Ga2In2FeZnO7N [P3m1] was studied in r²SCAN+U, where its maximum local magnetic moment equals 3.69 μB, its magnetization equals 0.00 T and its lowest energy among non-FM spin configurations, referenced to FM equals -357 meV per magnetic atom. Within r2SCAN, NbFeAgLiO5 [Cmc21] is found to have a maximum local magnetic moment of 3.57 μB, a magnetization of 0.00 T and a lowest energy among non-FM spin configurations, referenced to FM of -391 meV per magnetic atom. HfNi2O4 [P2/c] was studied in r²SCAN+U (remark: the magnetic order is undecided), where its maximum local magnetic moment equals 1.66 μB, its magnetization equals 0.13 T and its lowest energy among non-FM spin configurations, referenced to FM equals -88 meV per magnetic atom. Sc2TiAl [P4/mmm] was studied in r2SCAN (remark: the magnetic order is undecided), where its maximum local magnetic moment equals 1.35 μB, its magnetization equals 0.36 T, its abs(P(EF)) equals 15 % and its lowest energy among non-FM spin configurations, referenced to FM equals 2 meV per magnetic atom. Within r²SCAN+rVV10, Cu3SnO5 [Cm] is found to have a maximum local magnetic moment of 0.64 μB, a magnetization of 0.00 T and a lowest energy among non-FM spin configurations, referenced to FM of -9 meV per magnetic atom. Within r²SCAN+rVV10, VNbS3 [P-6m2] is found to have a maximum local magnetic moment of 0.84 μB, a magnetization of 0.00 T, an abs(P(EF)) of 0.00 % and a lowest energy among non-FM spin configurations, referenced to FM of -12 meV per magnetic atom. Experiment gives CuO (C2/c) an ordered moment of 0.65 μB (for Cu). CuO [P42/m] was studied in r²SCAN+U, where its maximum local magnetic moment equals 0.66 μB, its magnetization equals 0.00 T and its lowest energy among non-FM spin configurations, referenced to FM equals -34.4 meV per magnetic atom. Within r²SCAN+U, V3CrO8 [P-1] is found to have a maximum local magnetic moment of 2.35 μB, a magnetization of 0.43 T and a lowest energy among non-FM spin configurations, referenced to FM of 8 meV per magnetic atom. Sc2SrO2 [P4/mmm] was studied in r2SCAN, where its maximum local magnetic moment equals 0.09 μB, its magnetization equals 0.00 T, its abs(P(EF)) equals 2 % and its lowest energy among non-FM spin configurations, referenced to FM equals 195 meV per magnetic atom. VMn2S4 [P2/m] was studied in r²SCAN+rVV10 (remark: the magnetic order is undecided), where its maximum local magnetic moment equals 4.17 μB, its magnetization equals 0.05 T and its abs(P(EF)) equals 3 %. RbTlFeCrVO5(PO4) [Pnma] was studied in r²SCAN+U (remark: the magnetic order is undecided), where its maximum local magnetic moment equals 3.89 μB, its magnetization equals 0.11 T and its lowest energy among non-FM spin configurations, referenced to FM equals -40 meV per magnetic atom. CrLi7N4 [P-43m] was studied in r2SCAN, where its maximum local magnetic moment equals 0.86 μB, its magnetization equals 0.11 T, its abs(P(EF)) equals 100 % and its lowest energy among non-FM spin configurations, referenced to FM equals 39 meV per magnetic atom. Within r2SCAN, NiLaKN2 [R-3m] is found to have a maximum local magnetic moment of 1.11 μB, a magnetization of 0.00 T and a lowest energy among non-FM spin configurations, referenced to FM of -10 meV per magnetic atom. In experiments on CuFeO2 (delafossite, rhombohedral, R-3m), the saturation moment per atom is 1.25 μB (powder, in a saturating field, 8 K, pulsed-field magnetization). In experiments on CuFeO2 (R-3m), the ordered moment is 4.4 μB (for Fe, by neutron diffraction). copper(I) ferrite [I213] was studied in HSE06, where its maximum local magnetic moment equals 3.77 μB, its magnetization equals 0.00 T and its lowest energy among non-FM spin configurations, referenced to FM equals -162 meV per magnetic atom. Within r²SCAN+U, VFe2O5 [P-1] is found to have a maximum local magnetic moment of 3.97 μB, a magnetization of 0.00 T and a lowest energy among non-FM spin configurations, referenced to FM of -76 meV per magnetic atom. AuNiNO5 [P1] was studied in r²SCAN+rVV10 (remark: the magnetic order is undecided), where its maximum local magnetic moment equals 1.68 μB, its magnetization equals 0.12 T, its abs(P(EF)) equals 76 % and its lowest energy among non-FM spin configurations, referenced to FM equals 0.0 meV per magnetic atom. Mo5S12 [P622] was studied in rev-vdW-DF2, where its maximum local magnetic moment equals 0.93 μB, its magnetization equals 0.00 T and its lowest energy among non-FM spin configurations, referenced to FM equals -39 meV per magnetic atom. Within r²SCAN+U, PtAu2CrO6 [P2/m] (remark: the magnetic order is undecided) is found to have a maximum local magnetic moment of 2.21 μB, a magnetization of 0.23 T, an abs(P(EF)) of 69 % and a lowest energy among non-FM spin configurations, referenced to FM of 0.0 meV per magnetic atom. Ba3FeTiN4 [P-42m] was studied in r2SCAN, where its maximum local magnetic moment equals 3.20 μB, its magnetization equals 0.00 T, its abs(P(EF)) equals 0.00 % and its lowest energy among non-FM spin configurations, referenced to FM equals -23 meV per magnetic atom. Within r2SCAN, Fe2ZnGeN4 [Pc] is found to have a maximum local magnetic moment of 3.40 μB, a magnetization of 0.00 T and a lowest energy among non-FM spin configurations, referenced to FM of -505 meV per magnetic atom. Within r2SCAN, Y3B [P6322] is found to have a maximum local magnetic moment of 0.14 μB, a magnetization of 0.16 T and an abs(P(EF)) of 36 %. Within r2SCAN, V11MnGa6N6 [P31m] is found to have a maximum local magnetic moment of 3.15 μB, a magnetization of 0.00 T, an abs(P(EF)) of 0.00 % and a lowest energy among non-FM spin configurations, referenced to FM of -6 meV per magnetic atom. Within r2SCAN, GaMnPo2 [P21/m] is found to have a maximum local magnetic moment of 4.14 μB, a magnetization of 0.00 T, an abs(P(EF)) of 0.00 % and a lowest energy among non-FM spin configurations, referenced to FM of -405 meV per magnetic atom. Within r2SCAN, Sc3Ge2 [Pmma] (remark: the magnetic order is undecided) is found to have a maximum local magnetic moment of 0.06 μB, a magnetization of 0.01 T, an abs(P(EF)) of 0.00 % and a lowest energy among non-FM spin configurations, referenced to FM of 0.0 meV per magnetic atom.